Formula; Symmetry; Theory; Result; lab value
magnesium ferrite; P21/c; r2SCAN+U; "ρ 4.81 g/cc; signed distance to the hull of all other phases (positive above) 88 meV per atom"; MgFe2O4 (spinel, Fd-3m): density 4.52 g/cm³ (given as specific gravity)
Li2AuAs; P63/mmc; r²SCAN; "ρ 7.04 g/cc; signed distance to the hull of all other phases (positive above) 13 meV per atom; energy of cohesion 2.99 eV per atom; Fermi-level density of states 0.06 per eV per atom"; -
Rh2Sb; Fm-3m; PBEsol, at 300 K with vibrations; PBEsol volume at 300 K including vibrational effects 17.81 Å³/atom; Rh2Sb (Pnma): volume 15.89 Å³/atom (diffraction)
K2PdTeO5; Cmcm; r²SCAN; computed band gap 1.95 eV; -
Cr3O5; C2/c; r²SCAN; enthalpy of formation -2.32 eV per atom; -
Mg3Gd; Pm-3m; r²SCAN; incompressibility 39 GPa; -
LiTiO2; I41/amd; r²SCAN; "shear elastic modulus 126 GPa; elastic modulus (E) 305 GPa"; -
MnCoF4; P2/m; r2SCAN+U; V/N 12.3 Å³/atom; -